First-principles data

Zr2FeSe2S2 [Cm, no. 8], ε_biax = +1% in the (001) plane, all other strains zero | SevenNet-l3i5+D3(BJ) (machine-learned potential) | energy relative to the unstrained cell: 1.864 meV/atom | mean in-plane stress, positive in tension: 1.452 GPa
LiSbTe2 [Imma, no. 74] | PET-OMat-S (machine-learned potential) | transverse speed of sound in a polycrystal: 1.901 km/s | elastic Debye temperature: 206.6 K
tetragonal WO3 [P4/ncc, no. 130], ε_biax = +3.6% in the (001) plane, all other strains zero | DFT (PBEsol) | energy relative to the unstrained cell: 26.76 meV/atom | mean in-plane stress, positive in tension: 11.85 GPa
ZrSn3S8 [C2/m, no. 12] | PBE+D3(BJ) | shortest distance from S to its first shell of neighbours: 2.556 Å | longest distance from S to its first shell of neighbours: 2.627 Å
ScInO3 [R3c, no. 161] | DFT (PBEsol) | bulk modulus: 175 GPa
Ge7Si [Amm2], +6.75% shear strain between [001] and [100] | DFT (PBE) | mean distance to the nearest neighbour: 2.443 Å | shortest distance from Si to its first shell of neighbours: 2.422 Å | longest distance from Si to its first shell of neighbours: 2.503 Å
MgO [Fm-3m, no. 225] | rSCAN | volume: 9.3 Å³ per atom [observed: volume = 9.33 Å³/atom (298 K, diffraction)]
Hg3Zn3S5Te [P3m1, no. 156] | DFT (r2SCAN) (remark: doubtful) | formation energy: -0.49 eV per atom
YCd3 [Fm-3m] | DFT (r2SCAN) | volume: 22.7 Å³ per atom [observed: volume = 25.45 Å³/atom (diffraction)]
AgPd [P3m1], +1.2% biaxial strain in the (11-20) plane | DFT (PBE) | lattice constant a: 2.864 Å | lattice constant c: 9.488 Å | density: 10.68 g/cm³ | mean distance to the nearest neighbour: 2.816 Å | shortest distance from Pd to its first shell of neighbours: 2.816 Å | longest distance from Pd to its first shell of neighbours: 2.874 Å
Y2FeAlO6 [Fm-3m] | PET-OMat-S (machine-learned potential) | lowest optical phonon at the zone centre (negative if imaginary): -303.4 cm⁻¹
ZrSi3O8 [C2/m, no. 12] | DFT (PBEsol) | mean electron effective mass: 1.07 electron masses
HfO2 [Pca21], at 5 GPa | DFT (r2SCAN) | longest distance from O to its first shell of neighbours: 2.202 Å | change in volume: -2.049 %
FePt [R-3m] | DFT (PBEsol) | net magnetic moment: 1.56 μB per atom [observed: FePt (L1_0, P4/mmm): saturation moment per atom = 1.7 μB (approximate value, magnetometry)]
PdNiGeSi [Pmc21], +2% biaxial strain in the (001) plane | DFT (PBE) | density of states within about 0.2 eV of the Fermi level: 0.313 states/eV per atom | energy relative to the unstrained cell: 4.883 meV/atom | mean in-plane stress, positive in tension: 2.778 GPa
InBSb2 [P3m1, no. 156] | DFT (PBEsol) | density of states within about 0.2 eV of the Fermi level: 0.257 states/eV per atom | mean Fermi velocity: 4.920 10⁵ m/s
SrCaFeTaO6 [F-43m] | MACE-MPA-0 (machine-learned potential) (remark: without LO-TO splitting) | highest zone-center phonon frequency: 781 cm⁻¹
Y2SiGeO7 [Cm, no. 8] | DFT (PBE) (remark: doubtful: it includes the strain energy of another functional's geometry) | formation energy: -2.91 eV per atom
Ti2MnFe [P4/mmm, no. 123] | DFT (PBE) | lowest optical phonon at the zone centre (negative if imaginary): 160.1 cm⁻¹
TaVMoO8 [Cm, no. 8], -2% uniaxial strain parallel to [001] | hybrid DFT (HSE06) | calculated smallest direct gap: 2.866 eV
ordered Ga0.5Al0.5Sb [P3m1, no. 156] | PBEsol+D3 | shear modulus (Hill average): 29.95 GPa | Young's modulus (Hill average): 76.10 GPa | elastic constant C11: 98.94 GPa | elastic constant C12: 37.16 GPa | elastic constant C13: 26.42 GPa
Pt2Ni2GeSi3 [Pm] | PBE+rVV10L (remark: doubtful: it includes the strain energy of another functional's geometry) | formation energy: -0.53 eV per atom
ReSSe [P-3m1, no. 164] | PBE+D3(BJ) | density of states within about 0.2 eV of the Fermi level: 0.640 states/eV per atom
Sn2Si3C2Ge3 [R3m], -1.2% biaxial strain in the (0001) plane | DFT (PBE) | density of states within about 0.2 eV of the Fermi level: 0.139 states/eV per atom | energy relative to the unstrained cell: 3.302 meV/atom | mean in-plane stress, positive in tension: -1.978 GPa